{"compound": "cubic AuSbSn", "space_group": "F-43m", "method": "optB88-vdW", "volume [Å³/atom]": 27.5}
{"compound": "orthorhombic Nb5Pb", "space_group": "Cmmm", "method": "optB88-vdW", "density of states within about 0.2 eV of the Fermi level [states/eV per atom]": 0.868}
{"compound": "orthorhombic AsCuZr3", "space_group": "Cmcm", "method": "r2SCAN", "remark": "doubtful: it relaxed to a cell whose proportions differ from the given one's by over 8%", "density of states within about 0.2 eV of the Fermi level [states/eV per atom]": 0.905, "shear modulus (Hill average) [GPa]": 33.21, "Young's modulus (Hill average) [GPa]": 90.63, "Poisson's ratio (Hill average)": 0.364, "longitudinal speed of sound in a polycrystal [km/s]": 4.837, "transverse speed of sound in a polycrystal [km/s]": 2.235}
{"compound": "rock-salt gallium antimonide", "method": "OFR2", "theoretical band gap [eV]": 0.00, "experimental value": "GaSb (F-43m): band gap = 0.67 eV"}
{"compound": "PbGe2SSe2", "space_group": "Imm2", "method": "PBEsol", "mean electron effective mass [m_e]": 0.16}
{"compound": "cubic Ca2NbO6Sc", "space_group": "Fm-3m", "method": "SCAN+rVV10", "volume [Å³/atom]": 12.7}
{"compound": "tetragonal CuGeOS", "space_group": "P4/nmm", "method": "LDA", "density of states within about 0.2 eV of the Fermi level [states/eV per atom]": 0.343}
{"compound": "rhombohedral Au2Nb3Ti3", "space_group": "R32", "method": "PET-OMat-S (machine-learned potential)", "elastic constant C44 [GPa]": 86.73, "Poisson's ratio (Hill average)": 0.310, "longitudinal speed of sound in a polycrystal [km/s]": 5.007, "transverse speed of sound in a polycrystal [km/s]": 2.629, "elastic Debye temperature [K]": 338.1}
{"compound": "tetragonal Fe7Sn", "space_group": "I4/mmm", "system": "uniaxial strain ∥ [001]: -1%", "method": "PBEsol", "mean transverse strain [%]": 0.402}
{"compound": "Ca2USb2O10", "space_group": "C2/m", "method": "HSE06", "theoretical band gap [eV]": 4.24}
{"compound": "tetragonal NbO8Ti2Zr", "space_group": "P422", "method": "r2SCAN", "net magnetic moment [μB/atom]": 0.08}
{"compound": "orthorhombic AsCsS3", "space_group": "Immm", "method": "HSE06", "remark": "doubtful", "hole mass (harmonic mean over directions) [m_e]": 1.463}